Computed values

IrCo2 (space group #156), biaxial ε∥ = -3%, (0001) plane
functional: PET-OMat-S (machine-learned potential)
average volume per atom: 12 Å³ per atom

fluorite-type PtAl2 (space group #225), biaxial ε∥ = -1%, (001) plane
functional: PET-OMAD-S (machine-learned potential)
E_strain: 1.702 meV per atom
mean biaxial stress (tension positive): -1.588 GPa

CoAg (space group #166)
functional: DFT (r2SCAN)
total DOS at the Fermi energy: 0.501 states/eV per atom
mean Fermi velocity ⟨vF⟩: 5.789 10⁵ m/s
spin polarisation near the Fermi level: -49.64 %
largest local magnetic moment (spin contribution): 2.023 μ_B

Ru (space group Fm-3m)
functional: DFT (r2SCAN)
average volume per atom: 14 Å³ per atom
experiment: Ru (P63/mmc): volume = 13.55 Å³/atom (diffraction)

PbZr3O4F6 (space group #225), under 16 GPa pressure
functional: DFT (PBEsol)
computed energy band gap: 2.5 eV

CsKCr4As4 (space group #12)
functional: DFT-LDA
remark: doubtful: it includes the strain energy of another functional's geometry
ΔHf: -0.2 eV/atom

InGaS2 (space group #164), biaxial ε∥ = +1.5%, (0001) plane
functional: PET-OMAD-S+D3(BJ) (machine-learned potential)
E_strain: 3.483 meV per atom
mean biaxial stress (tension positive): 1.611 GPa

TiSiO4 (space group #65)
functional: PBE0
computed minimum direct band gap: 3.421 eV

Fe3Co2Ni (space group P2/m)
functional: DFT (PBEsol)
net magnetic moment μ: 2.1 μB per atom

KNbO3 (space group #148)
functional: DFT (PBEsol)
energy per atom referenced to the R3m structure: 23.26 meV per atom

CuAu-ordered GaInP2 (space group #115)
functional: DFT (PBEsol)
remark: without LO-TO splitting
ω_max(Γ): 337 cm⁻¹
experiment: GaInP2 (alloy, F-43m): highest zone-centre phonon = 372 cm⁻¹ (infrared transmission)

CuPt-ordered GaAlAs2 (space group #160), under 1.5 GPa pressure
functional: PBE0@PBE
computed energy band gap: 2.4 eV

WP2 (space group C2/m), at 6 GPa
functional: PET-OMat-S (machine-learned potential)
average volume per atom: 14 Å³ per atom
experiment: WP2 (C2/m) at ambient pressure: volume = 14.60 Å³/atom (diffraction)

2H-CuGaO2 (space group P63/mmc), +1.5% biaxial strain in the (0001) plane
functional: DFT (PBEsol)
average volume per atom: 11 Å³ per atom
experiment: unstrained CuGaO2 (R-3m): volume = 11.32 Å³/atom (diffraction)

SnSi4C5 (space group #82)
functional: PET-MAD-S 1.6 (machine-learned potential)
average volume per atom: 11 Å³ per atom

GdScO3 (space group #156)
functional: DFT (PBE)
direction-averaged hole mass mh (harmonic mean): 0.979 mₑ
largest local magnetic moment (spin contribution): 6.761 μ_B

hcp Ir (space group P63/mmc)
functional: PET-MAD-S 1.6 (machine-learned potential)
remark: without LO-TO splitting
ω_max(Γ): 202 cm⁻¹

Al4NbRu5 (space group #83), [110], [001] shear strain component = +3%
functional: DFT-LDA
N(E) within ~0.2 eV of EF: 0.571 states/eV per atom

InBSb2 (space group #156)
functional: PET-OMat-S (machine-learned potential)
polycrystalline shear modulus in the Voigt-Reuss-Hill approximation: 15.69 GPa
VRH Young's modulus: 42.48 GPa
C11: 61.20 GPa
C12: 28.74 GPa
C13: 50.94 GPa
C33: 92.53 GPa

ZrTiPtSe6 (space group R3)
functional: rev-vdW-DF2
mass density: 6.488 g/cc
nearest-neighbor distance averaged over all atoms: 2.578 Å
lattice parameter along the a axis: 6.227 Å
unit-cell parameter c: 18.48 Å
Ti-site bond length averaged over the 6 nearest neighbours: 2.565 Å

Ti2VMoSi8 (space group #21), [100], [001] shear strain component = +4.5%
functional: DFT-LDA
N(E) within ~0.4 eV of EF: 0.361 states/eV per atom
E_strain: 11.80 meV per atom
stress in shear: 6.405 GPa

CsRbCl2 (space group P4/mmm), +2% biaxial strain in the (001) plane
functional: DFT (PBE)
remark: without LO-TO splitting
ω_max(Γ): 138 cm⁻¹

Cu2InGaSe4 (space group #82)
functional: DFT (PBE)
lattice parameter along the a axis: 5.775 Å
unit-cell parameter c: 11.56 Å
mass density: 5.403 g/cc
nearest-neighbor distance averaged over all atoms: 2.471 Å
minimum first-shell distance around Se: 2.438 Å
maximum first-shell bond length around selenium: 2.641 Å

CuSn3O4 (space group #123)
functional: DFT (PBE)
N(E) within ~0.2 eV of EF: 0.216 states/eV per atom
spin polarisation near the Fermi level: -35.92 %
largest local magnetic moment (spin contribution): 0.518 μ_B